DFT results

In3Al4P7 (R3m), on the lattice of In3Al4As7 by PET-OMat-S (machine-learned potential) (remark: without LO-TO splitting) -> maximum zone-center phonon frequency (no LO-TO splitting) 397 1/cm
Au4H4S3Se (Cm) by rVV10 -> mean shortest distance from S to any other atom 1.368 Å, mean shortest distance from Se to any other atom 1.505 Å
KH2I (Pmmn) by HISS -> theoretical direct gap Eg,dir 5.641 eV
Co5Al4Ge (P4/mmm), +1% uniaxial strain along [001] by PBEsol -> theoretical energy band gap 0.0 eV
rhombohedral diantimony tritelluride, +0.8% uniaxial deformation along [1-100] by SCAN+rVV10 -> E_strained − E_unstrained 0.317 meV per atom, uniaxial stress (tension positive) 0.417 GPa
ordered Hg0.25Zn0.75S0.625Se0.375 (P3m1) by PET-OMat-S (machine-learned potential) -> K0 58 GPa
ordered Ba0.5Ca0.5Te (P4/mmm) by r2SCAN -> a-axis lattice constant 4.792 Å, c-axis length 6.770 Å, mass per unit volume 4.622 g/cm^3, nearest-neighbor distance averaged over all atoms 3.385 Å, average nearest-neighbor distance around Ca (CN = 6) 3.387 Å
ScGaN2 (P2/m) by HSE06 -> lowest zone-centre optic mode frequency (negative when imaginary) 79.19 1/cm
Cu4InMg (F-43m) by PET-OMAD-S (machine-learned potential) -> K0 103 GPa
PdIn (Pm-3m) by MS2 -> DOS within ~0.4 eV of EF 0.335 states/eV per atom
InOs2Ta (Fm-3m) by HSE06 (remark: without LO-TO splitting) -> maximum zone-center phonon frequency (no LO-TO splitting) 201 1/cm
CdCu2SeSnTe3 (Cm) by HSE06 -> lowest zone-centre optic mode frequency (negative when imaginary) 45.39 1/cm
INaO6Pt (P312) by MACE-MPA-0 (machine-learned potential) -> C44 15.38 GPa, VRH Poisson's ratio 0.245, vL (polycrystal) 3.752 km/s, transverse acoustic velocity vT in polycrystalline form 2.180 km/s, elastic-constant Debye temperature TD 299.3 K
Cs2HfBr2I4 (C2/m), on the lattice of Tl2HfBr2I4 by PBEsol -> theoretical direct gap Eg,dir 1.988 eV
BeSe3Te2Zn4 (Imm2) by RS-DDH -> theoretical direct gap Eg,dir 2.259 eV
LiPbRhTi (F-43m), P = 5 GPa by HLE16 (remark: doubtful) -> average ε∞ 27.95, zero-frequency electronic refractive index (directional average) 5.287
Al9MoNbTa (Fmm2) by MACE-MPA-0 (machine-learned potential) -> K0 155 GPa
AsAuCs2 (Cmcm) by LDA -> theoretical direct gap Eg,dir 0.775 eV
CuGeHf (P63/mmc) by AM05 (remark: doubtful: it includes the strain energy of another functional's geometry) -> heat of formation -0.5 eV/atom
ordered Ga0.8Al0.2As0.6Sb0.4 (R3m), ε_biax = +1.2% in the (10-10) plane by HISS -> theoretical direct gap Eg,dir 0.615 eV, E_strained − E_unstrained 3.417 meV per atom, mean in-plane stress (negative in compression) 1.860 GPa
Mn2ScSi2 (I4/mmm) by SCAN+rVV10 -> magnetic moment per atom 0.9 Bohr magnetons per atom
ordered HfS1.5Se0.5 (Pm), ε_biax = -2.25% in the (100) plane, all other strains zero by PET-MAD-S 1.6+D3(BJ) (machine-learned potential) -> E_strained − E_unstrained 11.85 meV per atom, mean in-plane stress (negative in compression) -3.816 GPa
LaRu3Ta2 (P4/mmm) by LAK -> DOS within ~0.2 eV of EF 0.640 states/eV per atom
AgAsBa2 (R-3m) by vdW-DF3-opt1 -> hole effective mass (harmonic mean over directions) 1.369 mₑ
HgMg2MnTe4 (P3m1), in the unit cell of Mg2CdHgTe4 by r2SCAN -> magnetic moment per atom 0.6 Bohr magnetons per atom
zircon-type yttrium(III) phosphate by TPSSh -> theoretical energy band gap 7.2 eV [lab value: optical gap 8.55 eV (powder, 7 K, exciton peak in VUV luminescence excitation spectrum)]
tetrapalladium sulfide (P-421c), +3.6% uniaxial deformation along [100] by PBEsol -> DOS within ~0.2 eV of EF 0.537 states/eV per atom, E_strained − E_unstrained 8.918 meV per atom, uniaxial stress (tension positive) 5.387 GPa
Ti4IrAu (P4/mmm), on the lattice of Ti4IrCu by r2SCAN -> lowest zone-centre optic mode frequency (negative when imaginary) 80.24 1/cm
AlHg2KS4 (I222) by PET-MAD-S 1.6 (machine-learned potential) -> mean atomic volume 26 Å³ per atom
bismuth selenide bromide (P21/m), +1.12% shear, axes [010] and [100] by r2SCAN-L -> theoretical direct gap Eg,dir 1.855 eV [lab value: BiSeBr (Pnma): smallest direct gap 1.54 eV (film, room-temperature photoluminescence peak)]
AuLaO2 (P21/m) by HSE06 -> mean atomic volume 19 Å³ per atom
AgAsGa2Se2 (I-4m2) by r2SCAN -> heat of formation -0.5 eV/atom